DFT results

- C<sub>8</sub>H<sub>10</sub>N<sub>14</sub>O<sub>4</sub> (space group P-1, no. 2), (001) biaxial strain, ε = -1%: PBEsol0 calculated E<sub>g</sub> 3.82 eV
- As2 F2 O6 Zr1 (space group P-3m1, no. 164), in the unit cell of ZrP<sub>2</sub>O<sub>6</sub>F<sub>2</sub>: HSE06+D3 calculated E<sub>g</sub> 6.23 eV
- Ca2 Ir3 Sn1 (space group R-3m, no. 166): rMS-RPBEl calculated E<sub>g</sub> 0.00 eV
- Cl8 Hg2 K2 Pd1 (space group C2/m, no. 12), (100) biaxial strain, ε = +3%: HSE06 calculated E<sub>g</sub> 3.52 eV
- pyrochlore La<sub>2</sub>Zr<sub>2</sub>O<sub>7</sub>, +2% equibiaxial strain in (001), other strain components zero: SCAN calculated E<sub>g</sub> 4.50 eV
- Pd4 W1 (space group I4/m, no. 87), in the unit cell of WNi<sub>4</sub>: r2SCAN calculated E<sub>g</sub> 0.00 eV
- C<sub>2</sub>H<sub>2</sub>N<sub>2</sub>O (space group Pnma, no. 62), pressure: 4 GPa: B1WC calculated E<sub>g</sub> 5.03 eV
- NbIr2Co (space group Amm2): PBEsol calculated E<sub>g</sub> 0.00 eV
- As2 Ba1 Sb1 (space group C2/m, no. 12), [010]–[100] shear strain: +6.75%: HSE06 calculated E<sub>g</sub> 0.00 eV
- alpha-Al<sub>4</sub>SiC<sub>4</sub>, pressure: 3 GPa: r2SCAN-L calculated E<sub>g</sub> 1.33 eV [expt.: Al4SiC4 (hexagonal, P63mc) at ambient pressure: band gap 2.4 eV (single crystal, UV-Vis-NIR transmittance)]
- Co4 Ni1 (space group Immm, no. 71), (100) biaxial strain, ε = -0.8%: PBEsol+DMFT calculated E<sub>g</sub> 0.00 eV
- WFe3Si2 (space group P4/mmm), at 12 GPa: r2SCAN+rVV10 calculated E<sub>g</sub> 0.00 eV
- As1 Cd1 P1 (space group R3m, no. 160): LDA calculated E<sub>g</sub> 0.00 eV
- Ba3 Ca1 Hf2 O8 (space group P-3m1, no. 164), in the unit cell of Ba<sub>3</sub>CaGe<sub>2</sub>O<sub>8</sub>: r2SCAN0 calculated E<sub>g</sub> 6.40 eV
- C8H8OS2 (space group P-1), +1% biaxial strain in the (001) plane: GW (G0W0 from r2SCAN) calculated E<sub>g</sub> 4.00 eV
- Au3 Cu1 O8 Rb4 (space group Cm, no. 8), pressure: 2 GPa: WC calculated E<sub>g</sub> 0.62 eV